Calculated properties

Task: estimate the r2SCAN+U result for Ba2MnTiO6 [Fm-3m].
Answer: heat of formation -2.92 eV/atom

Q: What does PBEsol, with HSE06's band energies give for Ag2S [Cmcm]?
A: The acoustic phonon contribution to electron resistivity (to the nearest 5%) is 0.00 %, the electron momentum relaxation time is 34 fs, the μ_e (best axis, full e–ph matrix elements) is 130 cm² V⁻¹ s⁻¹, the absolute value of the Seebeck coefficient S at n = 10¹⁸ cm⁻³ (n-type, same model) is 410 μV K⁻¹, the electron density-of-states effective mass (HSE06) is 0.72 m_e and the n-type weighted mobility μ_n(m_d*/m_0)^(3/2) is 66 cm² V⁻¹ s⁻¹.

Q: What does r2SCAN+DMFT at 600 K with no U on the anions, paramagnetic, from the conductivity under 0.5 eV give for MgNi4O6 [Cmcm]?
A: The DMFT plasma energy from the partial conductivity sum rule with a cutoff of 0.5 eV is 2.43 eV.

Q: What does r2SCAN+rVV10 give for LaRhTeO6 [P-31c]?
A: The calculated E_gap is 2.57 eV.

Task: estimate the r2SCAN meta-GGA result for a (01-18)-oriented CuPt-ordered Ga2AsP surface.
Answer: γ_surf 0.80 J/m²

Task: estimate the PBE0 result for CaC2-type BaO2.
Answer: heat of formation -1.94 eV/atom
In the lab, it shows a formation enthalpy of -634.3 kJ/mol, or -2.191 eV/atom (single crystal, 298 K).

Task: estimate the isotropic Eliashberg theory in r2SCAN result for Ti2Zn3Al3 [P4mm] (spin-orbit: if heavy).
Answer: isotropic Migdal–Eliashberg critical temperature 0.0 K

Task: estimate the r2SCAN meta-GGA result for a (113)-oriented Hf3CuSi3 surface [C2/m].
Answer: γ_surf 1.84 J/m²

Q: What does r2SCAN meta-GGA give for a (100)-oriented Zintl phase NaTl surface?
A: The work function φ is 3.01 eV.

Q: What does r2SCAN, from the optical spectrum give for Ta [Im-3m]?
A: The intraband plasma energy ħω_p is 8.85 eV.
In experiments on it, the plasma energy is 7.2 eV (295 K, Drude fit).

Task: estimate the HSE06 hybrid DFT result for Hg2ZnSe3 [Imm2] (temperature: 300) (remark: k-mesh untested).
Answer: maximum directional lattice thermal conductivity κ_lat at T = 300 K (BTE with HSE06 force constants) 1.51 W/m-K, direction-averaged LTC in the isotopically pure limit at 300 K (phonon BTE at the HSE06 level) 1.27 W/m-K, κ_lat (a axis, 300 K, HSE06 BTE) 1.51 W/m-K, lattice thermal conductivity along the b axis at 300 K from the Boltzmann transport equation with HSE06 1.06 W/m-K and c-axis lattice thermal conductivity at 300 K from the Boltzmann transport equation with HSE06 1.22 W/m-K

Task: estimate the linear response in r2SCAN result for RuZn6 [Fm-3m].
Answer: electron-phonon coupling strength 0.49

Q: What does r2SCAN meta-GGA give for BaAu10Pb [I4_1/amd]?
A: The calculated E_gap is 0.00 eV.

Task: estimate the HSE06 hybrid DFT result for BeCdGe2As4 [I-42m] (remark: k-mesh untested).
Answer: κ_lat (a axis, 300 K, HSE06 BTE) 19.22 W/m-K, lattice thermal conductivity along the b axis at 300 K from the Boltzmann transport equation with HSE06 19.22 W/m-K, c-axis lattice thermal conductivity at 300 K from the Boltzmann transport equation with HSE06 13.53 W/m-K, direction-averaged LTC in the isotopically pure limit at 300 K (phonon BTE at the HSE06 level) 18.00 W/m-K and maximum directional lattice thermal conductivity κ_lat at T = 300 K (BTE with HSE06 force constants) 19.22 W/m-K

Task: estimate the G0W0@r2SCAN (with r2SCAN's spin-orbit coupling added) result for CaZn2P2 [P-3m1].
Answer: calculated spin-orbit-corrected G0W0 minimum direct gap 2.06 eV and calculated difference between the direct and fundamental band gaps (G0W0+SOC) 0.31 eV

Task: estimate the r2SCAN meta-GGA result for V3PN [Cmcm].
Answer: mean atomic volume 11.0 Å³/atom

Q: What does HSE06 hybrid DFT give for LiNiMnO4 [Imma]?
A: The calculated minimum vertical gap between the valence and conduction bands is 2.41 eV.

Task: estimate the r2SCAN meta-GGA result for Ruddlesden-Popper Ba3Zr2S7 [I4/mmm].
Answer: theoretical density 4.20 g/cc, energy relative to the most stable decomposition products 7 meV atom⁻¹ and crystal binding energy relative to isolated atoms 5.37 eV/atom

Task: estimate the a learned potential, quasi-harmonic to first order, on a structure that the potential relaxed and DFT didn't result for AgMg2GaTe4 [I-42m].
Answer: mean linear thermal expansivity at 300 K calculated with a machine-learned force field (MLFF) 6.3 ppm/K, mean linear thermal expansion coefficient from 300 to 1000 K predicted by a machine-learning potential 6.8 ppm/K, average Grüneisen parameter at 300 K from a machine-learning potential 0.66, thermal pressure coefficient at 300 K from a machine-learning potential 0.83 MPa/K, linear thermal expansion coefficient along the a axis at 300 K from a machine-learning potential 9.6 ppm/K and MLIP-predicted axial thermal expansion coefficient α_b at 300 K 9.6 ppm/K

Task: estimate the r2SCAN meta-GGA result for a (112)-oriented HfTiSb surface [I4/mmm].
Answer: γ_surf 1.44 J/m²

Task: estimate the r2SCAN+D4 result for beta-V2O5 [P21/m].
Answer: heat of formation -2.49 eV/atom
As measured, V2O5 (orthorhombic, Pmmn) has a formation enthalpy of -1551 kJ/mol (298 K).

Task: estimate the r2SCAN's bands fitted to HSE06's (with spin-orbit coupling) result for Mg2CdO3 [P-3m1].
Answer: SOC-included HSE06 gap of the input bands 3.64 eV

Q: What does PBEsol, for the best-conducting or the mean polarisation give for YGe3 [Cmcm] (wavelength: 633, thickness: 10)?
A: The lowest plasmon energy for the electric field along the most conductive direction or averaged over directions is 15.85 eV.

Task: estimate the r2SCAN+rVV10 result for Ba2Cd3In [Cm].
Answer: shear modulus G 12 GPa and Young's modulus of elasticity 32 GPa

Q: What does Boltzmann equation in PET-OMat, on a structure that the potential relaxed and DFT didn't give for Nd2SnTe [I4_1/amd] (temperature: 300) (remark: without scattering by electrons; metallic, and in good metals electrons carry most of the heat; the lattice part leaves out scattering by electrons, so may be too high)?
A: The lattice thermal conductivity along the b axis at 300 K from the Boltzmann transport equation with a machine-learning potential is 19.65 W/m-K and the c-axis κ_lat at 300 K from Boltzmann transport with a machine-learned force field is 13.95 W/m-K.

Task: estimate the r2SCAN meta-GGA result for VFeCo4Ga2 [R-3m].
Answer: bulk modulus B 196 GPa

Q: What does r2SCAN meta-GGA give for the (210) surface of D03 Fe3Ga [Fm-3m]?
A: The work function φ is 4.36 eV.

Q: What does r2SCAN+rVV10 give for the (105) surface of Sc3SbTe2 [Immm]?
A: The work function φ is 3.32 eV.

Q: What does r2SCAN+rVV10 give for the (111) surface of Ga2S5 [C2/m] (remark: perhaps lowered by a distortion)?
A: The γ_surf is 0.20 J/m².

Q: What does vdW-DF3-opt2 give for Nb3Se2 [I4/mmm]?
A: The heat of formation is -0.62 eV/atom.

Task: estimate the Boltzmann equation in r2SCAN, with Ca's mass set to 70.8 result for Ca3Ge2O7 [Cmc21] (temperature: 300, grain: 20, mass of: Ca, mass: 70.8).
Answer: orientation-averaged phonon thermal conductivity at 300 K from the Boltzmann transport equation using r²SCAN and a modified mass for one element 4.22 W/m-K, lattice thermal conductivity along the most conductive direction at 300 K (BTE, r2SCAN, atomic mass of one element changed) 4.42 W/m-K, minimum over directions of the lattice thermal conductivity κ_l at 300 K from r2SCAN Boltzmann transport with mass substitution on one element 3.96 W/m-K, ratio of maximum to minimum directional lattice thermal conductivity at 300 K from the Boltzmann transport equation with r2SCAN and an altered atomic mass for one element 1.12, isotopically pure average lattice thermal conductivity at 300 K (r2SCAN, BTE, one element's mass changed) 4.24 W/m-K and average frequency-normalised phonon broadening at 300 K from Boltzmann transport in r2SCAN with a modified mass for one element 2.94 %

Q: What does rev-vdW-DF2 give for SbSeI [Pnma] (remark: with a line 93% as strong at 197 cm⁻¹)?
A: The position of the strongest Raman peak is 53.3 cm-1.